Computed values

Li2CoSiO4 in Pna21, at 300 K; r2SCAN+U; third- to second-order force ratio F_3/F_2 in percent at classical thermal displacements: 17; four-phonon percentage of the total scattering rate of heat-carrying phonons: 5; percentage contribution of tunneling to thermal conductivity: 3
SrThBr6 in Pmma, orthorhombic; r2SCAN+rVV10; c_V(298 K): 0.243 J/(g K)
RuPSe in P21/c, monoclinic; HSE06 with spin–orbit coupling; intrinsic Seebeck coefficient at 600 K: 233 uV/K; intrinsic Seebeck coefficient at 900 K: 161 uV/K
Ga2S3 in Cm, monoclinic; r2SCAN+rVV10 (remark: without LO-TO splitting); top zone-centre optical mode: 430 cm⁻¹; vs lab value: Ga2S3 (Cc): highest zone-centre phonon = 411 cm⁻¹ (powder, infrared spectroscopy)